Calculated properties

When CsN2 in I4/mmm, #139 (on the lattice of CsO2) is calculated with PBEsol, the density of states within about 0.2 eV of the Fermi level is 0.563 states/eV per atom, the mean Fermi velocity is 4.203 10⁵ m/s, the Drude plasma energy (mean over directions) is 3.829 eV, the Drude plasma energy (in the basal plane) is 3.385 eV, the Drude plasma energy (along c) is 4.588 eV and the resistivity times mean free path, ρλ (mean over directions) is 16.59 10⁻¹⁶ Ω m². We ran PBEsol on rutile SnO2 in P42/mnm, #136 (at 1.5 GPa) and found that its bulk modulus is 198 GPa. Measurements on SnO2 (P42/mnm) at ambient pressure find a bulk modulus of 205 GPa. When NaCl-type HfC (+3% uniaxial strain along [001]) is calculated with PET-OMAD-S (machine-learned potential), the energy relative to the unstrained cell is 15.02 meV/atom and the uniaxial stress, positive in tension is 12.68 GPa. When ZnTe in F-43m, #216 (-2.4% biaxial strain in the (001) plane) is calculated with PBEsol, the mean electron effective mass is 0.09 m_e. As measured, unstrained ZnTe (F-43m) has an electron mass of 0.13 m_e.